Simulation summary

We ran GGA-PBEsol on rock-salt MgSe (Fm-3m) and found that its formation enthalpy is -1.27 eV atom⁻¹. In experiments on it, the formation enthalpy is -272 kJ/mol (NaCl type (B1), 298 K). When Cs2RbTaO8 (I-42m) is calculated with MACE-MPA-0 (machine-learned potential), the shear modulus (VRH average) is 14.31 GPa, the aggregate Young's modulus Y (VRH) is 37.58 GPa, the elastic constant C11 is 60.54 GPa, the elastic constant C12 is 17.41 GPa, the elastic constant C13 is 22.89 GPa and the elastic constant C33 is 54.49 GPa. We ran LDA on CdGa4O8Zn (F-43m, no. 216) (remark: doubtful) and found that its hole effective mass m_h* harmonically averaged over directions is 2.073 m₀. We ran r²SCAN on TaNb4N5 (Cm) (-2% uniaxial strain along [001]) and found that its unit-cell edge length a is 7.727 angstrom, its unit-cell parameter b is 2.963 angstrom, its c lattice constant is 9.836 angstrom, its crystallographic density D_x is 9.635 g/cm3, its mean nearest-neighbour distance is 2.190 angstrom and its shortest N–X distance (X in the first shell) is 2.178 angstrom. We ran GGA-PBEsol on AsHg2MgP (P3m1, no. 156) (remark: without LO-TO splitting) and found that its ω_max(Γ) is 179 cm⁻¹. We ran GGA-PBEsol on CNNbTa (Pmm2, no. 25) (+2.4% (010) biaxial strain) and found that its near-Fermi-level density of states (DOS, window half-width ≈ 0.2 eV) is 0.548 states/eV per atom, its average Fermi velocity is 3.655 10⁵ m/s, its strain energy is 27.62 meV atom⁻¹ and its mean biaxial stress (tension positive) is 16.04 GPa. We ran GGA-PBE on CaO24Sr7Zr8 (Pm-3m, no. 221) and found that its crystallographic density D_x is 5.058 g/cm3, its mean nearest-neighbour distance is 2.256 angstrom, its unit-cell edge length a is 8.341 angstrom and its Zr-site bond length averaged over the 6 nearest neighbours is 2.085 angstrom. We ran GGA-PBE on AlCo8W3 (R3m, no. 160) (at the lattice parameters of Nb3Co8Al) and found that its near-Fermi-level density of states (DOS, window half-width ≈ 0.4 eV) is 1.425 states/eV per atom, its spin polarization P close to the Fermi level is -25.08 % and its highest spin magnetic moment among all atomic sites is 1.111 μB. When ScAlO3 (C2/m) is calculated with MACE-MPA-0 (machine-learned potential), the average volume per atom is 11.6 Å³/atom. In the lab, ScAlO3 (Pnma) shows a volume of 9.30 Å³/atom (293 K, diffraction). We ran PBE0@PBE on a 2D slab of AlCl3 and found that its electron affinity (EA) is 1.41 eV. When GeO8Si2Sn (C2, no. 5) (+2% strain applied along the [100] axis) is calculated with SevenNet-l3i5 (machine-learned potential), the average volume per atom is 16.5 Å³/atom. We ran PBE+U on Ca3CuO6V (C2/c, no. 15) and found that its average volume per atom is 12.3 Å³/atom. When Cu5O4Tl3 (Cm, no. 8) is calculated with PBE+D3(BJ) (remark: doubtful: it includes the strain energy of another functional's geometry), the formation enthalpy is -0.37 eV atom⁻¹. When Pt2S8SnTi (C2/m, no. 12) is calculated with PET-OMat-S (machine-learned potential), the formation enthalpy is -0.57 eV atom⁻¹. We ran GGA-PBE on BaCu (P6_3/mmc, no. 194) (+3.6% (11-20) biaxial strain) and found that its average volume per atom is 38.5 Å³/atom. We ran LDA on O2SnZn (P4mm, no. 99) and found that its near-Fermi-level density of states (DOS, window half-width ≈ 0.4 eV) is 0.165 states/eV per atom.